Within DFT-PBEsol, polar orthorhombic HfO2 (space group 29) with cation-site Sr at 3.12% and compensating O vacancies on 1.56% of the O sublattice ((111) film, in-plane biaxial strain -2%, a single quasi-random Hf31SrO63 configuration) (remark: not checked against measurements) is found to have an a of 5.195 Å, a b-axis lattice parameter of 4.988 Å and a cell parameter c of 5.033 Å. wurtzite GaN with La on 16.7% of the cation sites ((0001) film at +3% biaxial strain, one quasi-random Ga40La8N48 cell) was studied in r²SCAN+rVV10 (remark: not checked against measurements), where its a equals 3.412 Å and its cell parameter c equals 5.221 Å. wurtzite Al0.75Sc0.25N with La on 16.7% of the cation sites ((0001) film at +1% biaxial strain, one quasi-random Al28Sc12La8N48 cell) was studied in DFT (LDA) (remark: not checked against measurements), where its a equals 3.373 Å and its cell parameter c equals 5.071 Å. Within DFT (LDA), AlN in the NaCl (B1) structure containing 4.17% zinc and 2.08% tantalum on the metal sites (fully relaxed Al45Zn2TaN48 supercell, one special quasi-random structure) (remark: not checked against measurements) is found to have an a of 4.036 Å. Within DFT-PBEsol, polar orthorhombic ZrO2 (space group 29) with cation-site Dy at 12.5% and compensating O vacancies on 3.12% of the O sublattice (fully relaxed Zr28Dy4O62 supercell, one special quasi-random structure) (remark: not checked against measurements; a more distorted form of the stress-free polar phase is lower) is found to have an a of 5.273 Å, a b-axis lattice parameter of 5.093 Å and a cell parameter c of 5.143 Å. Ca-substituted ZnO in the zinc blende structure, with a Ca cation site fraction of 25% (fully relaxed Zn36Ca12O48 supercell, one special quasi-random structure) was studied in r²SCAN+rVV10 (remark: not checked against measurements), where its a equals 4.683 Å. perovskite SrHfO3 with 6 Ba for Sr in 8 formula units (one quasi-random cell, stress-free, space group P2/m, pseudocubic axes a ≤ b ≤ c) was studied in r²SCAN+rVV10 (remark: not checked against measurements; its symmetry isn't settled), where its lattice constant a equals 4.141 Å, its unit cell parameter b equals 4.141 Å, its unit-cell edge length c equals 4.159 Å, its V_cell/Z equals 71.30 Å^3 and its average bond angle at anions shared by neighboring octahedra equals 172.7 degrees. Sb/N co-substituted anatase TiO2 with 2 Sb on the Ti sublattice and 2 N on the O sublattice per 8 f.u. (stress-free orthorhombic cell (Pmm2), most stable ordering examined, axes of the anatase prototype with a ≤ b) was studied in r²SCAN+rVV10 (remark: not checked against measurements), where its lattice constant a equals 3.783 Å, its unit cell parameter b equals 3.816 Å, its unit-cell edge length c equals 9.882 Å and its V_cell/Z equals 35.66 Å^3. Within r²SCAN+rVV10, B-substituted AlN in the zinc blende structure, with a B cation site fraction of 12.5% (fully relaxed Al42B6N48 supercell, one special quasi-random structure) (remark: not checked against measurements) is found to have an a of 4.276 Å. Within DFT-r2SCAN, CsRh2As2 (I4/mmm) is found to have a lattice constant a of 4.017 Å and a cell parameter along the c axis of 14.889 Å. Ca-substituted wurtzite ZnO (8.33% cation-site substitution) ((0001) film, in-plane biaxial strain +2%, a single quasi-random Zn44Ca4O48 configuration) was studied in DFT-r2SCAN (remark: not checked against measurements), where its a equals 3.347 Å and its cell parameter c equals 5.095 Å. polar orthorhombic Hf0.5Zr0.5O2 (space group 29) with cation-site Tb at 12.5% and compensating O vacancies on 3.12% of the O sublattice (fully relaxed Hf14Zr14Tb4O62 supercell, one special quasi-random structure) was studied in DFT-PBEsol (remark: not checked against measurements), where its a equals 5.253 Å, its b-axis lattice parameter equals 5.078 Å and its cell parameter c equals 5.124 Å. wurtzite Al0.67Sc0.33N with Ca on 2.08% of the cation sites and Si on 2.08% of the cation sites (stress-free, one quasi-random Al30Sc16SiCaN48 cell) was studied in DFT-HSE06 (remark: not checked against measurements), where its a equals 3.272 Å and its cell parameter c equals 5.008 Å. Within DFT-PBEsol, CaZn2Al2 (I4/mmm) is found to have a lattice constant a of 4.0759 Å and a cell parameter along the c axis of 11.2444 Å. In the lab, CaZn2Al2 (I4/mmm) shows a = 4.127, c = 11.671 Å. C54 titanium digermanide (lattice parameters a < b < c) was studied in DFT-r2SCAN, where its lattice constant a equals 5.034 Å, its unit-cell parameter b equals 8.621 Å and its cell parameter along the c axis equals 8.747 Å. In the lab, it shows a = 8.611, b = 5.031, c = 8.789 Å (powder XRD, on the paper's own axes). wurtzite AlN with La on 16.7% of the cation sites ((0001) film at +2% biaxial strain, one quasi-random Al40La8N48 cell) was studied in r²SCAN+rVV10 (remark: not checked against measurements), where its a equals 3.310 Å and its cell parameter c equals 5.121 Å.